DFT results

## PtIr [R-3m]
GGA-PBEsol results
average volume per atom: 14.5 Å³/atom

## ClMg<sub>2</sub>P [P-6m2, hexagonal]
PBE+D4 results
average volume per atom: 23.1 Å³/atom

## alpha-elemental iron, relaxed from bcc
PET-OMat-S (machine-learned potential) results
average volume per atom: 11.4 Å³/atom
observed: volume = 11.76 Å³/atom (298 K, diffraction)

## Mg<sub>4</sub>O<sub>8</sub>SiSn [P3m1, trigonal], uniaxial strain ∥ [0001]: +1%
GGA-PBEsol results
average volume per atom: 11.3 Å³/atom

## Au<sub>2</sub>InPdSn<sub>4</sub> [P2/m, monoclinic]
r²SCAN results
average volume per atom: 23.7 Å³/atom

## Cd<sub>6</sub>S<sub>3</sub>SeTe<sub>2</sub> [P3m1, trigonal], +3% isotropic strain within the (11-20) plane
PET-OMat-S (machine-learned potential) results
average volume per atom: 30.9 Å³/atom

## AlInN<sub>2</sub> [R3m, rhombohedral], uniaxial strain ∥ [0001]: -1.6%
PET-OMAD-S (machine-learned potential) results
average volume per atom: 12.8 Å³/atom

## Ru<sub>7</sub>Ti<sub>3</sub>W<sub>3</sub> [R3m, rhombohedral]
PET-OMat-S (machine-learned potential) results
average volume per atom: 15.2 Å³/atom

## SnMoTe4 [P2/m]
r2SCAN+rVV10 results
average volume per atom: 29.0 Å³/atom

## MoReS<sub>2</sub>Se<sub>2</sub> [P-6m2, hexagonal], uniaxial strain ∥ [11-20]: -0.75%
optB88-vdW results
average volume per atom: 19.2 Å³/atom

## SnSi5C6 [C2], at 10 GPa
DFT-LDA results
average volume per atom: 10.5 Å³/atom

## AlN<sub>3</sub>Ti<sub>4</sub> [P6<sub>3</sub>/mmc, hexagonal], -1% isotropic strain within the (0001) plane
WC results
average volume per atom: 11.0 Å³/atom
observed: unstrained AlN3Ti4 (P63/mmc): volume = 11.33 Å³/atom (diffraction)

## InGa3Al2N6 [R3], -1.5% biaxial strain in the (0001) plane
PET-OMAD-S (machine-learned potential) results
average volume per atom: 11.4 Å³/atom

## 1T-SnSe2 [P-3m1]
PBE+D3(BJ) results
average volume per atom: 25.6 Å³/atom
observed: volume = 25.73 Å³/atom (diffraction)

## C<sub>2</sub>SiTi [R3m, rhombohedral], uniaxial strain ∥ [0001]: -0.8%
r2SCAN+D3(BJ)-ATM results
average volume per atom: 11.6 Å³/atom

## tungsten sulfide selenide (WSeS) [P-6m2, hexagonal]
GFN1-xTB (tight binding) results
average volume per atom: 17.9 Å³/atom

## elemental lead (Pb) [Fm-3m, cubic]
DFT-LDA results
average volume per atom: 29.7 Å³/atom
observed: volume = 30.33 Å³/atom (diffraction)

## HfMo<sub>3</sub>N<sub>4</sub> [P-3m1, trigonal], -3% isotropic strain within the (0001) plane
PET-OMAD-S (machine-learned potential) results
average volume per atom: 9.8 Å³/atom

## purple plague (gold dialuminide) [Fm-3m, cubic], uniaxial strain ∥ [001]: -1.6%
PET-OMat-S (machine-learned potential) results
average volume per atom: 18.5 Å³/atom
observed: unstrained AuAl2 (Fm-3m): volume = 18.00 Å³/atom (diffraction)

## sodium bismuth disulfide (NaBiS<sub>2</sub>) [R-3m, rhombohedral], -0.8% isotropic strain within the (0001) plane
r2SCAN+D3(BJ) results
average volume per atom: 23.1 Å³/atom

## wurtzite gallium monophosphide [P6<sub>3</sub>mc, hexagonal], uniaxial strain ∥ [11-20]: +0.8%
r2SCAN+D4 results
average volume per atom: 20.1 Å³/atom
observed: unstrained GaP (F-43m): volume = 20.24 Å³/atom (diffraction)

## wurtzite GaN [P63mc], +1.5% biaxial strain in the (0001) plane
PBE+D3(BJ) results
average volume per atom: 11.9 Å³/atom
observed: unstrained GaN (P63mc): volume = 11.52 Å³/atom (diffraction)

## alpha-Ga<sub>4</sub>GeO<sub>8</sub>, -2% isotropic strain within the (010) plane
GFN1-xTB (tight binding) results
average volume per atom: 11.2 Å³/atom
observed: unstrained Ga4GeO8 (C2/m): volume = 10.84 Å³/atom (diffraction)

## As<sub>2</sub>Ga<sub>2</sub>InP [P3m1, trigonal]
GFN1-xTB (tight binding) results
average volume per atom: 24.1 Å³/atom

## GaHgLa [P-6m2, hexagonal]
SevenNet-0 (machine-learned potential) results
average volume per atom: 25.6 Å³/atom

## KLaO<sub>6</sub>TiZr [F-43m, cubic]
GGA-PBEsol results
average volume per atom: 12.8 Å³/atom

## BiGe<sub>2</sub>Sb<sub>3</sub>Te<sub>8</sub> [Cm, monoclinic], external pressure of 1.5 GPa
DFT-LDA results
average volume per atom: 28.4 Å³/atom

## MoO<sub>9</sub>W<sub>2</sub> [Cmmm, orthorhombic], uniaxial strain ∥ [010]: +1%
PET-MAD-S 1.6 (machine-learned potential) results
average volume per atom: 15.0 Å³/atom

## Na6PBi [R-3m], +1.2% biaxial strain in the (0001) plane
SevenNet-0 (machine-learned potential) results
average volume per atom: 25.8 Å³/atom

## monoclinic barium bismuth oxide [C2/m, monoclinic]
MACE-MPA-0 (machine-learned potential) results
average volume per atom: 17.2 Å³/atom
observed: volume = 16.35 Å³/atom (diffraction)

## HfN<sub>2</sub>Nb [C2, monoclinic]
GGA-PBEsol results
average volume per atom: 10.9 Å³/atom

## C<sub>2</sub>TaW [R-3m, rhombohedral], uniaxial strain ∥ [1-100]: -0.8%
PET-OMat-S (machine-learned potential) results
average volume per atom: 10.8 Å³/atom